Calculated properties

body-centered cubic Au | DFT-PBE | volume 18.2 Å³/atom; vs measured: Au (Fm-3m): volume = 16.88 Å³/atom (293 K, diffraction)
linnaeite (Co3S4), uniaxial strain ∥ [001]: -0.8% | RPBE | volume 14.9 Å³/atom; vs measured: unstrained Co3S4 (Fd-3m): volume = 14.84 Å³/atom (diffraction)
Ba2SrSn3O9 (P4/mmm, tetragonal) | DFT (r2SCAN) | volume 13.9 Å³/atom
Mn3Ge (Pm-3n, cubic), uniaxial strain ∥ [001]: +2% | SevenNet-l3i5 (machine-learned potential) | volume 12.1 Å³/atom
TaAs (I41md) | DFT-PBEsol | volume 17.1 Å³/atom
paraelectric LiNbO3 | AM05 | volume 10.6 Å³/atom; vs measured: volume = 10.29 Å³/atom (diffraction)
half-Heusler ZrCoBi, +4.5% biaxial strain parallel to (110) | DFT (r2SCAN) | volume 20.8 Å³/atom
CsRbMnHgF6 (I-4m2, tetragonal) | MACE-MPA-0+D3(BJ) (machine-learned potential) | volume 17.9 Å³/atom